DFT-PBEsol run on alpha-Ga2O3 [R-3c, rhombohedral] finished: effective mass of electrons = 0.23 m₀; vs experiment: Ga2O3 (alpha (corundum, rhombohedral), R-3c): electron mass = 0.316 m_e (film, along c, infrared ellipsometry)
DFT-PBEsol run on Cu2AlGaO4 [Imm2] (remark: doubtful) finished: directional harmonic mean hole mass ⟨1/mh*⟩⁻¹ = 2.210 m₀
rev-vdW-DF2 run on MoVS4 [P-6m2, hexagonal] finished: V/N = 17 Å3/atom
GW (G0W0@PBE) run on K2MgH4 [I4/mmm, tetragonal] finished: theoretical band gap = 5.8 eV
EAM (force field) run on CoTi [Pm-3m], on the lattice of CoFe finished: B0 = 349 GPa; vs experiment: unstrained CoTi (Pm-3m): bulk modulus = 154 GPa
DFT-r2SCAN run on Cd2HgTe3 [I-4m2, tetragonal] finished: B0 = 40 GPa
LAK run on CdHfMoO6 [P312, trigonal] finished: effective mass of electrons = 1.44 m₀
r2SCAN+D3(BJ) run on BaNaAgSnSe4 [C2, monoclinic], external pressure of 2 GPa finished: V/N = 27 Å3/atom
RPBE run on TiN [Fm-3m, cubic], same cell size and shape as ZrN finished: B0 = 80 GPa; vs experiment: unstrained TiN (cubic, Fm-3m): bulk modulus = 325 GPa
DFT-PBE run on HfSi2 [Immm, orthorhombic] finished: softest optical mode frequency at q = 0 (negative if unstable) = 144.4 cm⁻¹
DFT-PBE run on Hf2ZrSnO8 [I-42m] finished: V/N = 12 Å3/atom
PBEsol+D3 run on Li6S2HI [C2, monoclinic], (001) biaxial strain, ε = +1.5% finished: V/N = 17 Å3/atom
r2SCAN+D4 run on AuCu I finished: density of states within about 0.2 eV of the Fermi energy = 0.296 states/eV per atom, mean Fermi speed = 11.92 10⁵ m/s
DFT-PBE run on RuCoNiGe6 [C2/c, monoclinic] finished: formation energy per atom = -0.1 eV/atom
DFT-PBE run on NaBaZrBiO6 [F-43m, cubic], under biaxial strain of +2.4% in the (001) plane, other dimensions fixed (remark: doubtful) finished: directional harmonic mean hole mass ⟨1/mh*⟩⁻¹ = 1.540 m₀
PET-OMat-S+D3(BJ) (machine-learned potential) run on Ga4TeSeS2 [P3m1] finished: V/N = 24 Å3/atom